Calculations on Hf$_{2}$N$_{2}$Se (P$\bar{3}$m1, no. 164) with GW (G0W0@PBE) yield a calculated bandgap of 1.32 eV.
With MEAM (force field), we obtain for Si$_{3}$C (P$\bar{3}$m1, no. 164) (+2% uniaxial strain along [11-20]) (remark: without LO-TO splitting) a highest Γ-point phonon frequency of 805 cm^-1.
With r2SCAN+D3(BJ), we obtain for CsGaH4 (F-43m) a formation energy per atom of -0.23 eV atom⁻¹.
Calculations on Si$_{5}$C (P3m1, no. 156) with LDA yield an average volume per atom of 16.3 Å³ per atom.
Calculations on Hg$_{3}$CdO$_{4}$ (Pm, no. 6) with rVV10 yield a formation energy per atom of -0.57 eV atom⁻¹.
With LDA, we obtain for W$_{3}$Se$_{4}$Te$_{2}$ (P$\bar{3}$m1, no. 164) a N(E) within ~0.2 eV of E$_{F}$ of 0.260 states/eV per atom.
As measured, unstrained Ag3PS4 (Pmn21) has an optical gap of 2.43 eV (at room temperature, by diffuse reflectance). Calculations on Ag$_{3}$PS$_{4}$ (P$\bar{4}$3m, no. 215) (+1.5% biaxial strain in the (111) plane, other dimensions held) with HSE06 yield a calculated minimum direct energy gap of 1.995 eV, a strain energy of 3.336 meV/atom and a mean in-plane stress (negative in compression) of 1.540 GPa.
With EAM (force field), we obtain for NiPtCo$_{4}$ (P6/mmm, no. 191) (at 9 GPa) a lowest Γ-point phonon frequency excluding acoustic modes (imaginary reported as negative) of -100.8 cm^-1.